rhombohedral MnZnC<sub>2</sub>O<sub>6</sub> [R-3, No. 148] / MS2 (remark: doubtful: it includes the strain energy of another functional's geometry) / formation energy from the elements: -1.43 eV/atom
trigonal Ga<sub>3</sub>N<sub>2</sub>P [P3m1, No. 156] / PET-OMat-S (machine-learned potential) / V/N: 14.5 Å3/atom
Ba2CaSn3O9 [P4/mmm] / DFT-PBE / V/N: 14.3 Å3/atom
Mo<sub>5</sub>B<sub>2</sub>Si (T2), under 10 GPa / DFT-PBEsol / relative volume change: -3.194 %
rhombohedral Sn<sub>2</sub>WSiO<sub>8</sub> [R3m, No. 160] / WC / conduction-band effective mass: 0.56 m_e
cubic MgAu<sub>4</sub>Sn [F-43m, No. 216] / SevenNet-0 (machine-learned potential) / formation energy from the elements: -0.19 eV/atom
rhombohedral MgInAlO<sub>4</sub> [R3m, No. 160], +2% uniaxial strain parallel to [1-100] / DFT-PBEsol (remark: without LO-TO splitting) / maximum zone-center phonon frequency (no LO-TO splitting): 704 1/cm
trigonal Cs<sub>3</sub>Sb<sub>2</sub>Br<sub>9</sub> [P-3m1, No. 164] / DFT-PBE / lattice constant a: 8.141 Å / lattice constant c: 9.949 Å / ρ: 3.959 g/cm^3 / mean nearest-neighbour distance: 3.044 Å; vs observed: a = 7.93, c = 9.716 Å (diffraction)
cubic PbCaFeNbO<sub>6</sub> [F-43m, No. 216] / DFT-PBE (remark: doubtful) / net magnetization: 0.26 μB per atom
orthorhombic MnGe<sub>3</sub>S<sub>2</sub>Se<sub>2</sub> [Imm2, No. 44], biaxially strained by -1.5% in the (001) plane / DFT (LDA) / net magnetization: 0.62 μB per atom
orthorhombic Zn<sub>5</sub>Se<sub>3</sub>Te<sub>2</sub> [Imm2, No. 44], +2% uniaxial strain parallel to [001] / DFT-r2SCAN / V/N: 25.1 Å3/atom
tetragonal SnF<sub>2</sub> [P4<sub>2</sub>/mnm, No. 136] / DFT-PBE (remark: doubtful) / energy per atom referenced to the P41212 structure: 79.95 meV per atom